DFT results

With vdW-DF-cx, we obtain for LiI (Fm-3m) an aggregate shear modulus of 15.4 GPa, an isotropic Young's modulus of 37.7 GPa, an aggregate Poisson's ratio of 0.222, an elastic modulus C$_{11}$ of 43.5 GPa, an elastic modulus C$_{12}$ of 12.1 GPa and an elastic modulus C$_{13}$ of 12.1 GPa. Measurements on LiI (Fm-3m) find a shear modulus of 10.89 GPa (NaCl structure, polycrystal, 298 K, Voigt-Reuss-Hill average of single-crystal constants, from single-crystal elastic constants), a Young's modulus of 27.45 GPa (NaCl structure, polycrystal, 298 K, Voigt-Reuss-Hill average of single-crystal constants, from single-crystal elastic constants), a Poisson's ratio of 0.261 (rock salt, single crystal, 295 K, Hill average of single-crystal constants, ultrasonic pulse), a C11 of 28.5 GPa (300 K) and a C12 of 14 GPa (single crystal, 298 K).

Calculations on Ni$_{2}$VGa (Fm-3m) with PBEsol yield an enthalpy of formation of -0.3 eV/atom.

Calculations on V2AlC MAX phase (P63/mmc) with rev-vdW-DF2 yield a bulk elastic modulus of 177 GPa. Measurements on it find a bulk modulus of 201 GPa (powder, synchrotron X-ray diffraction in diamond-anvil cell).

Calculations on α-NiS (P6$_{3}$/mmc) with B3LYP yield an aggregate shear modulus of 44.5 GPa, an isotropic Young's modulus of 116 GPa, an aggregate Poisson's ratio of 0.300, an elastic modulus C$_{11}$ of 169 GPa, an elastic modulus C$_{12}$ of 67.8 GPa and an elastic modulus C$_{13}$ of 57.2 GPa.

With r²SCAN+rVV10, we obtain for Cs$_{2}$HgSn$_{3}$Se$_{8}$ (P2$_{1}$2$_{1}$2$_{1}$) an E$_{coh}$ of 3.17 eV/atom.

Calculations on Cr$_{23}$C$_{6}$ (Fm-3m) with r2SCAN yield an enthalpy of formation of 0.1 eV/atom. Experiment gives Cr23C6 (Fm-3m) a formation enthalpy of -341 kJ/mol (298.15 K, oxygen-saturated carbide, third-law CO equilibrium).

Calculations on zinc-blende BeS (F-43m) (on the r2SCAN structure) with DD-RSH-CAM yield a calculated band gap of 4.7 eV. In experiments on it, the band gap is 5.5 eV.

Calculations on α-CdSO4 (Pmn21) with PET-OMat (a learned potential that was trained on PBE), at its own relaxed structure and not DFT's yield an enthalpy of formation of -1.4 eV/atom. Measurements on it find a formation enthalpy of -933.5 kJ/mol (298 K).